Computed values

geikielite (MgTiO3) was studied in DFT (PBE) (remark: of the electrons alone, at long wavelengths), where its optical index n equals 2.17 and its optical birefringence equals 0.298. In the lab, it shows a refractive index of 2.19 (geikielite (hexagonal), mean index).
Within PBE+U, FeO [Fm-3m, cubic] is found to have a m_spin(Fe) of 3.44 μB. In experiments on it, the ordered moment is 4.03 μB (for Fe, for the composition Fe₀.₉₉O, at 8 K, by neutron diffraction, on a powder).
B33 ZrNi was studied in vdW-DF-cx, where its V/N equals 16.2 Å³ per atom. When it is measured, the volume is 16.65 Å³/atom (diffraction).
Within B3LYP, Ba3Er2P4S16 [Pbcn, orthorhombic] (remark: 4f levels left out) is found to have a calculated energy band gap of 3.86 eV.
hexagonal Sc3In [P63/mmc] was studied in BLYP, where its lattice parameter along the a axis equals 6.464 angstrom and its lattice parameter c equals 5.285 angstrom. As measured, Sc3In (P63/mmc) has a = 6.421, c = 5.183 Å (D0_19).
A15 V3Ge [Pm-3n, cubic] was studied in vdW-DF-cx, where its V/N equals 13.1 Å³ per atom. When V3Ge (Pm-3n) is measured, the volume is 13.69 Å³/atom (diffraction).
Within vdW-DF-cx, Lu5Ge3 [P6_3/mcm, hexagonal] is found to have an E_form of -0.83 eV/atom. In the lab, Lu5Ge3 (P63/mcm) shows a formation enthalpy of -744.8 kJ/mol, or -0.9649 eV/atom (298.15 K).
Within r2SCAN+rVV10, Ga4SnSe7 [Pc, monoclinic] is found to have an E_coh of 3.54 eV/atom.
A15 Mo3Si [Pm-3n, cubic] was studied in optB86b-vdW, where its G_iso equals 132 GPa, its isotropic Young's modulus equals 338 GPa, its effective isotropic Poisson ratio equals 0.282, its stiffness matrix element C11 equals 483 GPa, its stiffness matrix element C12 equals 145 GPa and its stiffness matrix element C13 equals 145 GPa. As measured, Mo3Si (Pm-3n) has a Young's modulus of 294.2 GPa (293 K) and a C11 of 505 GPa (single crystal, nanoindentation).
double perovskite Ca2AlNbO6 was studied in B3LYP, where its static dielectric constant ε0 equals 26.4. In experiments on Ca2AlNbO6 (P21/c), the static permittivity is 30 (dielectric resonator).
Tl2Hg3S4 [C2/c, monoclinic] was studied in revTPSS, where its E_form equals -0.21 eV/atom.
Within r2SCANh, A15 Mo3Ga is found to have an E_form of -0.20 eV/atom. In the lab, it shows a formation enthalpy of -66.4 kJ/mol (powder, high-temperature direct synthesis calorimetry).
Within MS2, A15 Nb3Pb is found to have a lattice parameter along the a axis of 5.322 angstrom. Measurements on Nb3Pb (Pm-3n) find a = 5.333 Å (diffraction).
Within r2SCAN+rVV10, Cs5P5Se12 [P-4, tetragonal] is found to have an E_coh of 3.20 eV/atom.
bismuthinite (Bi2S3) [Pnma, orthorhombic] was studied in hybrid DFT (HSE06), where its calculated smallest valence-to-conduction band separation at the same k-point equals 2.11 eV. Experimentally, Bi2S3 (Pnma) has a smallest direct gap of 1.7 eV (electrodeposited film).
Within rev-vdW-DF2, Li2In2SiSe6 [Cc, monoclinic] is found to have an E_form of -0.74 eV/atom.
Within optB86b-vdW, rock-salt LaSe [Fm-3m, cubic] is found to have an E_form of -2.04 eV/atom. In the lab, it shows a formation enthalpy of -398.5 kJ/mol (298.15 K, derived from measured atomisation enthalpy, Knudsen effusion mass spectrometry).
Within rVV10, Ca3Al2Si3O12 [Ia-3d, cubic] is found to have a G_iso of 99.4 GPa, an isotropic Young's modulus of 247 GPa, an effective isotropic Poisson ratio of 0.240, a stiffness matrix element C11 of 299 GPa, a stiffness matrix element C12 of 87.6 GPa and a stiffness matrix element C13 of 87.6 GPa. When Ca3Al2Si3O12 (Ia-3d) is measured, the shear modulus is 104 GPa (garnet, 298 K), the Poisson's ratio is 0.24 (grossular), the C11 is 318.9 GPa (grossular garnet, single crystal, 300 K) and the C12 is 92.2 GPa (grossular garnet, single crystal, 300 K).
Within PBE+U, orthorhombic YFeO3 (remark: the highest polar mode's) is found to have a TO phonon frequency at Γ of 521 cm^-1.
Ba2YInSe5 [Cmc2_1, orthorhombic] was studied in hybrid DFT (HSE06), where its calculated energy band gap equals 2.11 eV. In experiments on it, the band gap is 2.31 eV (powder, diffuse reflectance).
Within r2SCAN0, NbRh3 [Pm-3m, cubic] is found to have an E_form of -0.78 eV/atom.
NdPO4 [P2_1/c, monoclinic] was studied in RPBE, where its stiffness matrix element C33 equals 110 GPa, its stiffness matrix element C44 equals 45.5 GPa and its stiffness matrix element C66 equals 47.3 GPa.
SbF3 [Ama2, orthorhombic] was studied in PBE+D3, where its lattice parameter along the a axis equals 7.154 angstrom, its b-axis length equals 7.458 angstrom and its lattice parameter c equals 4.978 angstrom. In experiments on SbF3 (Ama2), a = 7.26, b = 7.46, c = 4.95 Å (single crystal, single-crystal diffraction, on the paper's own axes).
Within rVV10, B20 FeGe is found to have an E_form of 0.00 eV/atom.